compound & symmetry & system & experiment & theory & remark & atomic volume [Å^3/atom] \\
\hline
rubidium calcium chloride RbCa₂Cl₅ & Immm, no. 71 & at 3 GPa & - & PET-MAD-S 1.6+D3(BJ) (machine-learned potential) & - & 24.4 \\
eta-Ti3N2 & R-3m & at 15 GPa & - & GFN1-xTB (tight binding) & - & 10.2 \\
barium telluride BaTe & P6₃/mmc, no. 194 & - & BaTe (Fm-3m): volume 42.62 Å³/atom (diffraction) & PET-OMAD-S (machine-learned potential) & - & 41.7 \\
CdGa4As4Te & R3m & - & - & DFT-PBEsol & - & 24.6 \\
ScPS2Se2 & C2 & - & - & WC & - & 23.8 \\
diamond (C) & - & +2.4% (110) biaxial strain & unstrained C (Fd-3m): volume 5.67 Å³/atom (303 K, diffraction) & MS0 & - & 5.9 \\
Cr3MnSn2 & P4mm & - & - & PET-OMat-S (machine-learned potential) & - & 14.5 \\
LiTeO3F & C2/m & - & - & SevenNet-l3i5+D3(BJ) (machine-learned potential) & doubtful: it relaxed to a cell whose proportions differ from the given one's by over 8% & 14.2 \\
HgMg₃Se₃Te & P3m1, no. 156 & -1.2% (11-20) biaxial strain & - & PBEsol+D3 & - & 27.3 \\
Zn2InAl3O8 & R-3m & - & - & DFT-PBEsol & - & 10.2 \\
CsHO & Cmc2₁, no. 36 & +3% (001) biaxial strain & - & DFT-r2SCAN & - & 19.1 \\
γ-TiCu & P4/nmm & +3% biaxial strain in the (110) plane & unstrained TiCu (P4/nmm): volume 14.22 Å³/atom (diffraction) & optB88-vdW & - & 14.8 \\